Computed values

Compound	Space group	Case	Theory	Result	observed
Mn₂TiVO₆ (manganese titanium vanadium oxide)	P1	-	r2SCAN+U	mass density 4.70 g cm⁻³	-
Mn₃O₅ (manganese oxide)	P1̄	pH: 7	a Pourbaix diagram (r2SCAN+U, with tabulated energies of ions and oxides)	thermodynamic driving force for aqueous decomposition at pH 7 and a potential of 1.23 V 0.07 eV atom⁻¹; atomic fraction lost to dissolution or gas evolution at pH 7 and 1.23 V (excluding O and H) 0.0 %; V(O-containing solid products)/V(parent) at pH 7, E = 1.23 V 1.0	-
Sr₂Fe₂O₅ (strontium iron oxide)	I4/mmm	-	r2SCAN+rVV10	magnetic moment per atom 1.11 Bohr magnetons per atom	-
Hg₂TeI	Cmcm	-	HSE06	computed band gap 1.67 eV	-
ThGeO₄ (thorium orthogermanate)	I4₁/amd	-	PBE	E_form -2.77 eV atom⁻¹	-
Mn₄RbSbP₂	P4mm	-	r2SCAN+rVV10	magnetic moment per atom 0.00 Bohr magnetons per atom	-
LiAlV4O6	C2	-	r2SCAN+U	mass density 4.93 g cm⁻³; ΔE vs. competing phases 57 meV/atom	-
LiIr₃ intermetallic	P6₃/mmc	-	r2SCAN	shear modulus G 117 GPa; Young modulus 296 GPa	-
CuSi₂P₃	Imm2	-	r2SCAN	E_form -0.27 eV atom⁻¹	-
CoSc₄Cl₅ (cobalt scandium chloride)	C2/m	-	r2SCAN	magnetic moment per atom 0.00 Bohr magnetons per atom	-
RbSrNb₂O₆ (rubidium strontium niobium oxide)	P4/mmm	-	r2SCAN	E_form -2.94 eV atom⁻¹	-
TlYBr₄ (thallium yttrium bromide)	P2/c	-	an optimally tuned hybrid (PBE-based, with a spin-orbit correction)	computed direct–fundamental bandgap difference (optimally tuned hybrid functional) 0.08 eV	-
GeReO₄	P2/c	-	r2SCAN	E_form -1.64 eV atom⁻¹	-
Rb₂O (rubidium(I) oxide)	Pnma	-	r2SCAN	atomic volume 23.8 Å^3/atom	Rb2O (Fm-3m): volume 25.52 Å³/atom (diffraction)
rutile molybdenum(IV) oxide	-	-	r2SCAN+U+rVV10	mass density 6.17 g cm⁻³; ΔE vs. competing phases -106 meV/atom; N(EF) 0.10 per eV per atom	MoO2 (monoclinic (distorted rutile), P21/c): density 6.5 g/cm³
KPtGe (potassium platinum germanide)	P2₁3	-	r2SCAN	magnetic moment per atom 0.00 Bohr magnetons per atom	-